Compound, Symmetry, Method, Calculated energy band gap [eV], experimental value
baddeleyite-type NNbO, -, DFT-HSE06, 2.74, NNbO (P21/c): band gap 2.1 eV (film)
FeN32Ta16Zn7, P1, DFT-HSE06, 0.49, -
CaHI, P4/nmm, DFT-HSE06, 4.14, -